Simulation summary

formula  space group  system  experiment  method  remark  result
orthorhombic Ti3NbCN3  Pmm2  lattice fixed to that of Ti3VCN3  -  HSE06 hybrid DFT  -  DOS within ~0.2 eV of E_F 0.284 states/eV per atom
trigonal YMn2O6  P-31m  -  -  BEEF-vdW  -  DOS within ~0.2 eV of E_F 0.562 states/eV per atom; near-E_F spin polarization 100 %; maximum local spin moment 2.491 Bohr magnetons
tetragonal Cd3Pt4In  I4/mmm  -  -  BEEF-vdW  -  DOS within ~0.2 eV of E_F 0.281 states/eV per atom
orthorhombic ordered Hf0.5Ti0.5PdW  Imm2  -  -  r2SCAN meta-GGA  -  DOS within ~0.2 eV of E_F 0.945 states/eV per atom
Ca3Hg2Ga  P4/mmm  -  -  optB86b-vdW  -  DOS within ~0.2 eV of E_F 0.515 states/eV per atom
L21 MnCo2Al  -  -  -  TM  doubtful: the average over energy may be far from the value at the Fermi level itself, and can even change the other way  DOS within ~0.2 eV of E_F 0.506 states/eV per atom
rhombohedral V3Nb3Ir2  R32  -  -  DFT (PBEsol)  -  DOS within ~0.2 eV of E_F 0.740 states/eV per atom
WAgGa  P4/nmm  -  -  DFT-LDA  -  DOS within ~0.2 eV of E_F 0.296 states/eV per atom
Pd5GaP  P4/mmm  -  -  DFT-LDA  -  DOS within ~0.2 eV of E_F 0.120 states/eV per atom
AuAl  P213  -  -  rSCAN  -  DOS within ~0.2 eV of E_F 0.172 states/eV per atom
ThCr2Si2-type LaCo2P2  -  at p = 6 GPa  LaCo2P2 (I4/mmm) at ambient pressure: ordered moment 0.46 μB (single crystal, for Co, 2 K, spontaneous magnetisation per Co)  DFT (PBEsol)  -  DOS within ~0.2 eV of E_F 0.738 states/eV per atom; near-E_F spin polarization 39.22 %; maximum local spin moment 0.400 Bohr magnetons
tetragonal RuCu8  I4/mmm  at p = 12 GPa  -  r²SCAN+SOC  -  DOS within ~0.2 eV of E_F 0.603 states/eV per atom
trigonal Ba3Mg2  P-3m1  -  -  DFT-LDA  -  DOS within ~0.2 eV of E_F 1.357 states/eV per atom
trigonal RuNi  P3m1  -  -  r²SCAN-L  -  DOS within ~0.2 eV of E_F 1.494 states/eV per atom
monoclinic ordered Mo0.5W1.5Ta  P2/m  -  -  r2SCAN meta-GGA  -  DOS within ~0.2 eV of E_F 0.457 states/eV per atom; direction-averaged ω_p 6.691 eV; ρ_0λ averaged over transport directions 9.483 10⁻¹⁶ Ω m²
ScCo2Sn  Fm-3m  at 20 GPa  ScCo2Sn (Fm-3m) at ambient pressure: ordered moment 0.55 μB (for Co, magnetization at 5 K)  HSE06 hybrid DFT  -  DOS within ~0.2 eV of E_F 0.510 states/eV per atom; near-E_F spin polarization -30.28 %; maximum local spin moment 1.098 Bohr magnetons
AlB2-type ScB2  P6/mmm  -  -  GW (G0W0@PBE)  -  DOS within ~0.2 eV of E_F 0.257 states/eV per atom; average electron speed at the Fermi level 6.631 10⁵ m/s
TlCoCl3  P63/mmc  -0.8% biaxial strain in the (10-10) plane  -  DFT (PBEsol)  -  DOS within ~0.2 eV of E_F 0.891 states/eV per atom; near-E_F spin polarization -84.99 %; maximum local spin moment 2.424 Bohr magnetons; strain energy 0.534 meV per atom; mean in-plane stress (negative in compression) -0.439 GPa
Rb3ZnF6  P-1  -  -  HSE06 hybrid DFT  doubtful: this method may have relaxed the cell to another structure than the given one  DOS within ~0.2 eV of E_F 0.560 states/eV per atom
rhombohedral MgInCu3Ag  R3m  -  -  DFT (PBEsol)  -  DOS within ~0.2 eV of E_F 0.430 states/eV per atom; arithmetic mean of the Voigt and Reuss shear moduli 37.51 GPa; Hill-averaged Young's modulus 100.7 GPa; C11 165.1 GPa; C12 92.68 GPa; C13 69.51 GPa
Sc4As3S  Cmmm  -  -  HSE06 hybrid DFT  -  DOS within ~0.2 eV of E_F 0.206 states/eV per atom; arithmetic mean of the Voigt and Reuss shear moduli 66.25 GPa; Hill-averaged Young's modulus 161.6 GPa; Poisson's ratio (Voigt–Reuss–Hill average) 0.219; longitudinal wave speed c_L in a polycrystal 6.328 km s⁻¹; polycrystalline shear wave velocity 3.795 km s⁻¹
delafossite PdCoO2  R-3m  -  plasma energy 4.13 eV (in the basal plane, Drude-Lorentz fit to infrared conductivity)  r2SCAN meta-GGA  -  DOS within ~0.2 eV of E_F 0.127 states/eV per atom; direction-averaged ω_p 3.777 eV; free-carrier plasma energy in the ab plane 4.622 eV; ρ_0λ averaged over transport directions 23.24 10⁻¹⁶ Ω m²; resistivity–mean free path product in the basal plane 15.52 10⁻¹⁶ Ω m²
NbVAu2  P4/mmm  +1.5% biaxial strain in the (110) plane, other dimensions held  -  DFT-LDA  -  DOS within ~0.2 eV of E_F 1.194 states/eV per atom; average electron speed at the Fermi level 3.316 10⁵ m/s
Hf4ZnC2P  P-6m2  -  -  MS0  -  DOS within ~0.2 eV of E_F 0.487 states/eV per atom
Pt8Ga  I4/mmm  -  -  HSE06 hybrid DFT  -  DOS within ~0.2 eV of E_F 0.735 states/eV per atom
tetragonal BaAu2Sn2  I4/mmm  [110]–[001] shear strain: +4.5%  -  AM05  doubtful: it relaxed to a cell whose proportions differ from the given one's by over 8%  DOS within ~0.2 eV of E_F 0.477 states/eV per atom; strain energy 4.969 meV per atom; shear stress 1.333 GPa
monoclinic RuGe2  C2/m  at p = 10 GPa  -  DFT (PBEsol)  -  DOS within ~0.2 eV of E_F 0.202 states/eV per atom
orthorhombic MoPdGeSi  Pmn21  -  -  DFT (PBEsol)  -  DOS within ~0.2 eV of E_F 0.642 states/eV per atom; arithmetic mean of the Voigt and Reuss shear moduli 65.06 GPa; Hill-averaged Young's modulus 174.1 GPa; Poisson's ratio (Voigt–Reuss–Hill average) 0.338; longitudinal wave speed c_L in a polycrystal 5.624 km s⁻¹; polycrystalline shear wave velocity 2.781 km s⁻¹
trigonal In4NAs2Sb  P3m1  -  -  DFT-LDA  -  DOS within ~0.2 eV of E_F 0.140 states/eV per atom
trigonal HgBiP  P3m1  -  -  vdW-DF3-opt2  -  DOS within ~0.2 eV of E_F 0.314 states/eV per atom
tetragonal NaBaTi2O6  P4/mmm  -  -  DFT-LDA  -  DOS within ~0.2 eV of E_F 0.510 states/eV per atom
tetragonal La2NiC2  I4/mmm  -  -  DFT-LDA  -  DOS within ~0.2 eV of E_F 1.052 states/eV per atom